- LaCoBN(1 0 0) surface (P4/nmm, no. 129), 9.2 Å film: DFT-r2SCAN density of electronic states g(E) within roughly 0.2 eV on either side of the Fermi level 0.280 states/eV per atom
- SiTe₂ (P2₁/c, no. 14), 2D sheet, 1 layer: HSE03 theoretical band gap 2.02 eV
- La₅Ag₄ (C2/m, no. 12): DFT-PBEsol formation energy -0.16 eV atom⁻¹
- SrRuSi₃ (I4mm, no. 107), neutral Si vacancy (VSi) (4-fold site), 25-atom cell: r2SCAN+SOC density of electronic states g(E) within roughly 0.4 eV on either side of the Fermi level 0.490 states/eV per atom
- ordered GaP₀.₅As₀.₅ (P4/mmm, no. 123): GFN1-xTB (tight binding) G_VRH 28.77 GPa, isotropic Young's modulus in the Voigt–Reuss–Hill (VRH) scheme 76.37 GPa, second-order elastic constant C11 107.2 GPa, second-order elastic constant C12 60.45 GPa, second-order elastic constant C13 49.31 GPa, second-order elastic constant C33 130.7 GPa
- MnNi₆Ga (P4/mmm, no. 123): PBEsol+DMFT largest paramagnetic-state d-shell local moment at long times 3.391 μB, instantaneous d-shell moment (maximum over sites) 3.591 μB
- UAl2 (Fd-3m), Sr substituting for U, 1 in 8: DFT-PBEsol (remark: doubtful) total spin magnetic moment of the cell 17.32 μB
- RbGaSbH (P3m1, no. 156), Bi substitutional on Sb (BiSb), 1 in 9: DFT-r2SCAN substitution energy E_sub 0.35 eV
- Zn₂In₂S₅ (R3m, no. 160): PET-OMAD-S+D3(BJ) (machine-learned potential) average volume per atom 20.9 Å³/atom; vs measured: volume 22.00 Å³/atom (diffraction)
- ordered YSe₀.₂₅S₁.₇₅ (P1, no. 1): SevenNet-0+D3(BJ) (machine-learned potential) polycrystalline transverse sound velocity 2.199 km s⁻¹, θD from the mean sound velocity 259.5 K
- LaPdZnGe₂ (I4̄m2, no. 119), In substitutional on Zn (InZn), 1 in 5: DFT-PBEsol substitution energy E_sub 0.53 eV
- ordered ZnSe₀.₅Te₀.₅ (R3m, no. 160), neutral antisite Te on the Zn sublattice (TeZn) (next to 3 Se and 1 Te), 28-atom cell, from the pure elements: PET-OMAD-S (machine-learned potential) defect formation energy 2.80 eV
- Nb5Se4 (I4/m), (110) surface, 20.9 Å film: HSE03 workfunction 3.76 eV
- MnSn₂O₂Cl₂ (C2/m, no. 12): DFT (LDA) (remark: not the ground state) largest single-site spin moment (m_max) 4.324 μB
- Ga₂S₂Te (I4₁md, no. 109), Bi substitutional on S (BiS), 1 in 16: r2SCAN+D3(BJ) total spin magnetic moment of the cell 1 μB, largest single-site spin moment (m_max) 0.149 μB
- Sn₄PtS₉Se (Cm, no. 8): r2SCAN+D3(BJ) average volume per atom 22.6 Å³/atom
- TiSi₃C₄(0 1 0) surface (Cm, no. 8), 4.7 Å film: DFT-HSE06 theoretical Eg^dir 0.882 eV
- IrCu₃Al₆, slab cut parallel to the (112̄0) plane, about 8 Å thick, with Ti for the outermost Al: DFT-r2SCAN density of electronic states g(E) within roughly 0.2 eV on either side of the Fermi level 0.633 states/eV per atom, spin polarization ratio near the Fermi energy 19.19 %, largest single-site spin moment (m_max) 1.173 μB
- L12 PtCu₃, Fe substitutional on Pt (FePt), 1 in 8: DFT-HSE06 (remark: doubtful: it includes the strain energy of another functional's geometry) substitution energy E_sub 1.32 eV
- antifluorite Mg₂C(1 1 1) surface, 12.5 Å film: WC electron affinity χ 2.24 eV
- Ti₂Pt₂InBi(1 1 0) surface (I4̄2d, no. 122), 8.8 Å film: MACE-MPA-0+D3(BJ) (machine-learned potential) surface energy 1.63 J/m^2
- LiO₂ (P2₁/c, no. 14), F substitutional on O (FO) (4-fold site), 1 in 32: DFT-r2SCAN (remark: doubtful: the moment doesn't fit the electron count, so bands are partly filled on this k-mesh) total spin magnetic moment of the cell 1.218 μB, largest single-site spin moment (m_max) 0.409 μB
- MnFe2Ni2 (R-3m), (0001) surface, 8.0 Å film: DFT-PBEsol surface energy 2.89 J/m^2
- MgY2S3 (I4/mmm), (100) surface, 7.6 Å film: MACE-MPA-0 (machine-learned potential) surface energy 0.85 J/m^2